Simulation summary

Q: What does PET-OMat-S (machine-learned potential) give for MgPbSSe (space group P4/mmm, no. 123)?
A: The elastic stiffness c44 is 22.17 GPa, the VRH Poisson's ratio is 0.253, the aggregate compressional wave velocity V_P is 4.079 km/s, the v_t (polycrystal) is 2.345 km/s and the elastic Debye temperature θ_D is 266.6 K.

Task: estimate the SCAN result for Zr2PbBaO6 (space group Pmm2, no. 25).
Answer: calculated bandgap energy 3.75 eV

Task: estimate the PBEsol result for Zn2Ag2Sr (space group I4/mmm, no. 139).
Answer: ΔE_f -0.19 eV atom⁻¹

Q: What does r2SCAN give for Nb2Zr2HfN5 (space group R3m, no. 160) (on the lattice of HfTi2Nb2N5)?
A: The mean density of states in a window of roughly ±0.2 eV centred on E_F is 0.311 states/eV per atom.

Task: estimate the SevenNet-l3i5 (machine-learned potential) result for AlAgSTe (space group R3m, no. 160).
Answer: volume per atom 21.3 Å^3/atom

Q: What does PBEsol give for cubic TaAgO3 (+4.5% biaxial strain in the (001) plane)?
A: The calculated bandgap energy is 1.40 eV.

Task: estimate the HSE06@PBE result for PbHfBa2O6 (space group P4/mmm, no. 123) (+1.5% biaxial strain in the (001) plane, other dimensions held) (remark: doubtful: the step to a band edge, which was taken from another method's bands, may not hold here).
Answer: calculated bandgap energy 1.67 eV

Q: What does LDA give for MoSbI (space group P-6m2)?
A: The mean density of states in a window of roughly ±0.2 eV centred on E_F is 1.077 states/eV per atom.

Task: estimate the PBEsol result for ordered TiPtGe0.5Si0.5 (space group P-4m2, no. 115).
Answer: volume per atom 16.9 Å^3/atom

Q: What does PBE give for ilmenite-type NiMnO3 (space group R-3, no. 148) (+4.5% uniaxial strain along [1-100]) (remark: not the ground state; doubtful: the gap is so narrow that the bands may be inverted)?
A: The m_h* (harmonic average over directions) is 1.757 m_0.

Task: estimate the PBE result for Al2Sc2YAs5 (space group R3m, no. 160).
Answer: mean density of states in a window of roughly ±0.2 eV centred on E_F 0.182 states/eV per atom

Task: estimate the PET-OMat-S (machine-learned potential) result for SnZnCu2S4 (space group I-4, no. 82) (+1.5% uniaxial strain along [001], other dimensions held).
Answer: energy relative to the unstrained structure 1.274 meV per atom and σ_uniaxial (tensile > 0) 1.331 GPa

Task: estimate the PBEsol result for TaNbC2 (space group P-6).
Answer: mean density of states in a window of roughly ±0.4 eV centred on E_F 0.527 states/eV per atom

Task: estimate the PBEsol result for Li2SeP (space group R-3m, no. 166) (on the lattice of Ag2SeP).
Answer: average nearest-neighbour interatomic distance 2.593 angstrom and ⟨d_NN⟩ (Li site, 6-fold coordination) 2.641 angstrom

Q: What does PBEsol give for ordered Mg0.5Zn0.5S0.5Se0.5 (space group P3m1, no. 156)?
A: The electron effective mass m* is 0.17 m_0.

Q: What does PBEsol give for In3Cu7 (space group C2, no. 5) (-1% uniaxial strain along [010])?
A: The mean density of states in a window of roughly ±0.2 eV centred on E_F is 0.257 states/eV per atom.

Task: estimate the PBE0 result for Cd2CaAs2 (space group P-3m1, no. 164) (-1.5% biaxial strain in the (0001) plane).
Answer: calculated smallest direct gap 1.500 eV

Task: estimate the PBE result for PdSi (space group F-43m, no. 216) (at 12 GPa).
Answer: volume per atom 18.4 Å^3/atom
Measurements on PdSi (Pnma) at ambient pressure find a volume of 14.65 Å³/atom (diffraction).

Task: estimate the PBE result for InBC (space group P-6m2, no. 187).
Answer: crystal density 6.103 g/cm3, average nearest-neighbour interatomic distance 2.047 angstrom, a-axis length 2.851 angstrom, c lattice constant 5.321 angstrom and ⟨d_NN⟩ (In site, 18-fold coordination) 3.036 angstrom

Task: estimate the HSE06 result for CsCl-type KBr (on the lattice of TlBr).
Answer: calculated smallest direct gap 5.321 eV
Experiment gives unstrained KBr (rock salt, Fm-3m) a band gap of 7.4 eV (mostly low-temperature values).

Q: What does PBEsol give for TaAlO4 (space group Cmc21, no. 36) (+2.25% biaxial strain in the (001) plane, other dimensions held)?
A: The energy relative to the unstrained structure is 14.26 meV per atom and the avg. in-plane stress (+ = tension) is 8.601 GPa.

Q: What does r2SCAN give for CoRuNb (space group Imma, no. 74)?
A: The mean density of states in a window of roughly ±0.2 eV centred on E_F is 1.308 states/eV per atom.

Task: estimate the PBEsol result for zincblende ScN.
Answer: bulk modulus 149 GPa
Experimentally, ScN (Fm-3m) has a bulk modulus of 221 GPa (powder, synchrotron XRD in a diamond anvil cell to 53.9 GPa).

Task: estimate the vdW-DF-cx result for simple cubic Sn.
Answer: mean Fermi velocity ⟨v_F⟩ 13.32 10⁵ m/s

Task: estimate the PBE result for PbC6 (space group P6/mmm).
Answer: calculated bandgap energy 0.00 eV

Q: What does PBE+D3(BJ) give for ZrSnSe4 (space group P2/m) (on the lattice of ZrSnS4)?
A: The mean density of states in a window of roughly ±0.2 eV centred on E_F is 0.211 states/eV per atom.

Task: estimate the LAK result for Pb2HgH6 (space group I4/mmm).
Answer: mean density of states in a window of roughly ±0.2 eV centred on E_F 0.138 states/eV per atom

Task: estimate the PBEsol result for ordered ZnSe0.25Te0.75 (space group P-4m2, no. 115).
Answer: m_h* (harmonic average over directions) 0.190 m_0, Hill shear modulus 24.77 GPa, polycrystalline Young's modulus (Hill) 64.38 GPa, elastic stiffness c11 92.89 GPa and elastic stiffness c12 25.79 GPa

Q: What does revPBE+D3(BJ) give for BeSe (space group P42/mnm)?
A: The lowest zone-center optical phonon frequency (negative if imaginary) is 12.37 1/cm, the average ε_∞ is 5.805, the n_∞ (orientational average) is 2.409 and the Δn (n_e − n_o) is -0.026.
As measured, BeSe (F-43m) has an electronic permittivity of 6.1.

Task: estimate the r2SCAN result for TaTi2HfSi4 (space group Pmmm, no. 47) (at 4 GPa).
Answer: a-axis length 3.622 angstrom, b-axis lattice constant 4.465 angstrom, c lattice constant 7.496 angstrom, crystal density 7.775 g/cm3, average nearest-neighbour interatomic distance 2.582 angstrom and minimum first-shell distance around Si 2.549 angstrom

Q: What does PBEsol give for Ni2Fe3 (space group C2/m, no. 12) (+1.2% biaxial strain in the (100) plane) (remark: doubtful: the cells may differ in a second way, such as a distortion that only some of them made, so their differences needn't come from the stated change)?
A: The mean density of states in a window of roughly ±0.2 eV centred on E_F is 0.965 states/eV per atom, the near-E_F spin polarization is -42.27 % and the energy relative to the unstrained structure is -0.791 meV per atom.

Task: estimate the LDA result for Si2N2O (space group Cmc21) (at 8 GPa).
Answer: lowest zone-center optical phonon frequency (negative if imaginary) 210.4 1/cm